DFT-PBEsol predicts that Au4Ag5Sn3 in P3m1 (-2.4% equibiaxial strain in (0001)) has a calculated band gap of 0.00 eV.
rSCAN predicts that YBi2 in Cmce (shear strain of +5.4% between the [001] and [100] directions) has a calculated band gap of 0.00 eV.
PBE+D3(BJ) predicts that MoReS2Se2 in Cm has a calculated band gap of 0.00 eV.
HSE06@PBE gives CsLiH4SO5 in Cm a calculated band gap of 5.73 eV.
In experiments on MgTiO3 (R-3), the band gap is 3.7 eV (298 K). PBE+D3(BJ) predicts that MgTiO3 in P4mm has a calculated band gap of 2.88 eV.
TPSS gives TaZn2 in P6_3/mmc a calculated band gap of 0.00 eV.
LAK gives WTiGe2Si2 in P4mm a calculated band gap of 0.00 eV.
DFT-HSE06 predicts that Al2SeS in Pmn21 has a calculated band gap of 2.46 eV.
r2SCAN0 predicts that Al3PAsSb in P3m1 has a calculated band gap of 1.98 eV.
Measurements on BiTaO4 (P-1) find a band gap of 3.06 eV (powder, UV-vis diffuse reflectance). DFT-PBEsol gives BiTaO4 in Cmmm (initialized in the P2/m phase) a calculated band gap of 1.65 eV.
DFT-r2SCAN predicts that ordered Hf0.5Zr0.5MoN2 in Pmm2 (-1% equibiaxial strain in (001)) has a calculated band gap of 0.00 eV.
AM05 predicts that SnTiO4 in I4_1/amd has a calculated band gap of 2.75 eV.
DFT-HSE06 predicts that RuWO5 in Pmma has a calculated band gap of 0.00 eV.
DFT-r2SCAN gives BaPbHf2O6 in Cm a calculated band gap of 4.21 eV.
rev-vdW-DF2 gives FeP2S4 in Pnma (under 3 GPa) (remark: doubtful) a calculated band gap of 0.26 eV.
DFT-PBEsol predicts that PtAgCuAl in Pmmm (+2% biaxial strain in the (001) plane, other dimensions held) has a calculated band gap of 0.00 eV.
DFT-PBEsol predicts that Sr2TiCoO6 in P4/mmm (+1.5% uniaxial strain along [001]) has a calculated band gap of 0.00 eV.
In the lab, GeS0.25Se0.75 (alloy, Pnma) shows a band gap of 1.27 eV (nanostructure, diffuse reflectance). HSE06@PBE gives ordered GeS0.25Se0.75 in Pm (ε_biax = -3% in the (001) plane, all other strains zero) a calculated band gap of 0.48 eV.
As measured, LaOI (P4/nmm) has an optical gap of 4.82 eV (powder, diffuse reflectance edge). DFT-HSE06 predicts that LaOI in P4/nmm has a calculated band gap of 4.46 eV.
PBE0@PBE predicts that Ge2CO6 in C2 has a calculated band gap of 6.02 eV.
GW (G0W0@PBE) predicts that portlandite (CaH2O2) (+1.5% equibiaxial strain in (0001)) has a calculated band gap of 6.69 eV.
optB88-vdW gives a 2D form of GeBi2Te4 a calculated band gap of 0.46 eV.
HSE06@PBE predicts that ordered Sn0.5Ge0.5O2 in P2_1/c (+1.5% equibiaxial strain in (100)) has a calculated band gap of 2.30 eV.
WC predicts that Mn3CoB4 in Pm has a calculated band gap of 0.00 eV.
DFT-PBE gives Mg3Ru2 in P4_132 (+1% equibiaxial strain in (001)) a calculated band gap of 0.00 eV.
WC predicts that IrRhCo2 in P2/m has a calculated band gap of 0.00 eV.
Measurements on unstrained Au0.5Pt0.5 (alloy) find a band gap of 0 eV (metallic, no gap). DFT-r2SCAN predicts that PtAu in P-6m2 (ε_biax = +2.25% in the (0001) plane, all other strains zero) has a calculated band gap of 0.00 eV.
In experiments on SiO2 (phase not stated) at ambient pressure, the band gap is 9.0 eV (indirect). revPBE predicts that SiO2 in Fd-3m (under 1.5 GPa) has a calculated band gap of 6.53 eV.
Experimentally, Se (P3121) at ambient pressure has a band gap of 1.8 eV (298 K). HSE06@PBE gives trigonal Se (under 6 GPa) a calculated band gap of 0.72 eV.
rVV10 gives ScGeSbTe4 in R3m (+1% equibiaxial strain in (0001)) (remark: doubtful: the gap is so narrow that the bands may be crossed or inverted) a calculated band gap of 0.08 eV.
DFT (LDA) gives calcite-type GaBO3 in R-3c a calculated band gap of 3.64 eV.
HSE06@PBE gives CdZnSn2O6 in R3 (R3 order with 100% unlike pairs) a calculated band gap of 2.67 eV.